Simulation summary

| crystal | symmetry | case | observed | functional | remark | result |
|---|---|---|---|---|---|---|
| Al2InSc2N5 | No. 107 | - | - | PBEsol | - | Θ_D (elastic) 797.9 K |
| KCsSb2SSe3 | No. 1 | -2.25% equibiaxial strain in (001) | - | TASK | - | computed VBM–CBM gap 2.56 eV |
| NbZr2CN2 | I4mm | on the lattice of HfZr2CN2 | - | r2SCAN+SOC | - | near-Fermi-level density of states (DOS, window half-width ≈ 0.2 eV) 0.319 states/eV per atom |
| Be3SO2 | No. 36 | - | - | vdW-DF3-opt2 | - | mixing enthalpy with respect to P63mc BeO and P63mc BeS 198.2 meV atom⁻¹ |
| Cs2CrF5 | P4/mmm | - | - | HISS | - | computed VBM–CBM gap 6.48 eV |
| SnSi4 | I-4m2 | on the lattice of GeSi4 | - | HSE06 | without LO-TO splitting | highest Γ-point phonon frequency 543 cm⁻¹ |
| TiTaNbC3 | P4mm | - | - | PBEsol | without LO-TO splitting | highest Γ-point phonon frequency 685 cm⁻¹ |
| KICl2 | No. 194 | - | - | PBEsol | - | ΔE_f -1.20 eV/atom |
| InAl2P2Bi | I-4m2 | - | - | r2SCAN | - | hole conductivity effective mass (directional harmonic mean) 0.172 m0 |
| SnAuNi2 | No. 139 | - | - | HSE06 | - | computed VBM–CBM gap 0.00 eV |
| SnAuSb2 | No. 65 | at 0.5 GPa | - | HSE06 | without LO-TO splitting | highest Γ-point phonon frequency 138 cm⁻¹ |
| Zn3Mg3S2Se4 | No. 8 | +1% axial strain in the [010] direction | - | r2SCAN | - | minimum optical phonon frequency ω_min at the Γ point (imaginary modes negative) 54.72 cm⁻¹ |
| AgCu3Ba2O4 | No. 12 | - | - | HSE06 | - | computed VBM–CBM gap 2.85 eV |
| NiB | No. 63 | - | formation enthalpy = -0.2384 eV/atom (quoted from thermochemical reference data) | RPA@r2SCAN | - | ΔE_f -0.16 eV/atom |
| SrCaGe2Se4 | P2/m | - | - | r2SCAN | - | distance from calcium to the closest atom in its first coordination shell 2.983 Å; largest Ca–ligand distance in the first coordination shell 2.990 Å |
| Zn4Cu3Au | No. 123 | shear strain of +4.5% between the [100] and [001] directions | - | r2SCAN | without LO-TO splitting | highest Γ-point phonon frequency 221 cm⁻¹ |